Simulation summary

PET-OMAD-S (machine-learned potential) predicts that In8N3As4P (P3m1) has an elastic stiffness c44 of 13.41 GPa, a Hill-averaged Poisson ratio of 0.368, an empirically estimated Vickers hardness of 3.061 GPa, a longitudinal sound velocity v_l (polycrystalline) of 4.053 km s⁻¹, a transverse sound velocity v_t of the polycrystalline aggregate of 1.855 km s⁻¹ and a θ_D from elastic constants of 219.6 K.
PET-OMat-S (machine-learned potential) predicts that PrRhSi (P4/nmm) has an elastic stiffness c44 of 43.30 GPa, a Hill-averaged Poisson ratio of 0.199, a longitudinal sound velocity v_l (polycrystalline) of 3.908 km s⁻¹, a transverse sound velocity v_t of the polycrystalline aggregate of 2.395 km s⁻¹ and a θ_D from elastic constants of 286.1 K.
r2SCAN meta-GGA predicts that MoGe2 (P6222) has an elastic stiffness c44 of 112.7 GPa, a Hill-averaged Poisson ratio of 0.230, a longitudinal sound velocity v_l (polycrystalline) of 6.109 km s⁻¹, a transverse sound velocity v_t of the polycrystalline aggregate of 3.619 km s⁻¹ and a θ_D from elastic constants of 483.5 K.
PET-OMat-S (machine-learned potential) gives Ru7Mn3 (P3m1) an elastic stiffness c44 of 148.1 GPa, a Hill-averaged Poisson ratio of 0.271, a longitudinal sound velocity v_l (polycrystalline) of 6.734 km s⁻¹, a transverse sound velocity v_t of the polycrystalline aggregate of 3.773 km s⁻¹ and a θ_D from elastic constants of 532.7 K.
PET-OMat-S (machine-learned potential) gives Rh2CoGe (I4/mmm) an elastic stiffness c44 of 93.06 GPa, a Hill-averaged Poisson ratio of 0.352, a longitudinal sound velocity v_l (polycrystalline) of 4.987 km s⁻¹, a transverse sound velocity v_t of the polycrystalline aggregate of 2.383 km s⁻¹ and a θ_D from elastic constants of 336.1 K.
DFT (PBEsol) gives Ge2SeTe (P4/mmm) an elastic stiffness c44 of 21.31 GPa, a Hill-averaged Poisson ratio of 0.200, a longitudinal sound velocity v_l (polycrystalline) of 4.159 km s⁻¹, a transverse sound velocity v_t of the polycrystalline aggregate of 2.546 km s⁻¹ and a θ_D from elastic constants of 288.1 K.
SevenNet-l3i5 (machine-learned potential) predicts that ReFeAl (I4mm) (remark: doubtful: it relaxed to a cell whose proportions differ from the given one's by over 8%) has an elastic stiffness c44 of 92.58 GPa, a Hill-averaged Poisson ratio of 0.326, a longitudinal sound velocity v_l (polycrystalline) of 4.354 km s⁻¹, a transverse sound velocity v_t of the polycrystalline aggregate of 2.212 km s⁻¹ and a θ_D from elastic constants of 315.5 K.
PET-OMat-S (machine-learned potential) gives CaMgCoGa2 (P4/mmm) an elastic stiffness c44 of 6.23 GPa and a Hill-averaged Poisson ratio of 0.324.
EAM (force field) predicts that D022 Ni3Al has an elastic stiffness c44 of 65.11 GPa, a Hill-averaged Poisson ratio of 0.331, a longitudinal sound velocity v_l (polycrystalline) of 4.943 km s⁻¹, a transverse sound velocity v_t of the polycrystalline aggregate of 2.486 km s⁻¹ and a θ_D from elastic constants of 361.4 K. Measurements on Ni3Al (Pm-3m) find a Debye temperature of 360 K (X-ray diffraction). Measurements on Ni3Al (cubic L12, Pm-3m) find a Poisson's ratio of 0.305 (ceramic, 300 K).
MACE-MPA-0 (machine-learned potential) predicts that SrTlO6Br (P312) (lattice fixed to that of SrTlO6I) has an elastic stiffness c44 of 21.61 GPa, a Hill-averaged Poisson ratio of 0.308, a longitudinal sound velocity v_l (polycrystalline) of 4.241 km s⁻¹, a transverse sound velocity v_t of the polycrystalline aggregate of 2.233 km s⁻¹ and a θ_D from elastic constants of 294.0 K.
PET-OMat-S (machine-learned potential) gives HfTi5Sn4 (P4/m) an elastic stiffness c44 of 68.87 GPa, a Hill-averaged Poisson ratio of 0.275, a longitudinal sound velocity v_l (polycrystalline) of 4.886 km s⁻¹, a transverse sound velocity v_t of the polycrystalline aggregate of 2.724 km s⁻¹ and a θ_D from elastic constants of 332.5 K.
PET-OMat-S (machine-learned potential) predicts that ZnY2GeN4 (I-42m) has an elastic stiffness c44 of 27.24 GPa, a Hill-averaged Poisson ratio of 0.379, a longitudinal sound velocity v_l (polycrystalline) of 5.440 km s⁻¹, a transverse sound velocity v_t of the polycrystalline aggregate of 2.400 km s⁻¹ and a θ_D from elastic constants of 326.6 K.
MACE-MPA-0 (machine-learned potential) gives W5MoN6 (P3m1) an elastic stiffness c44 of 46.57 GPa, a Hill-averaged Poisson ratio of 0.364, a longitudinal sound velocity v_l (polycrystalline) of 4.546 km s⁻¹, a transverse sound velocity v_t of the polycrystalline aggregate of 2.101 km s⁻¹ and a θ_D from elastic constants of 309.1 K.
MACE-MPA-0 (machine-learned potential) gives Li9Mg2CdO3 (P-3m1) an elastic stiffness c44 of 21.95 GPa, a Hill-averaged Poisson ratio of 0.249, a longitudinal sound velocity v_l (polycrystalline) of 5.834 km s⁻¹, a transverse sound velocity v_t of the polycrystalline aggregate of 3.373 km s⁻¹ and a θ_D from elastic constants of 466.5 K.
vdW-DF2 gives TaHfW2 (Fm-3m) an elastic stiffness c44 of 63.41 GPa, a Hill-averaged Poisson ratio of 0.358, a longitudinal sound velocity v_l (polycrystalline) of 4.099 km s⁻¹, a transverse sound velocity v_t of the polycrystalline aggregate of 1.925 km s⁻¹ and a θ_D from elastic constants of 242.7 K.
vdW-DF-C09 gives Sc2RuAu (Fm-3m) (lattice fixed to that of Sc2RuPd) an elastic stiffness c44 of 71.53 GPa, a Hill-averaged Poisson ratio of 0.392, a longitudinal sound velocity v_l (polycrystalline) of 4.864 km s⁻¹, a transverse sound velocity v_t of the polycrystalline aggregate of 2.048 km s⁻¹ and a θ_D from elastic constants of 270.8 K.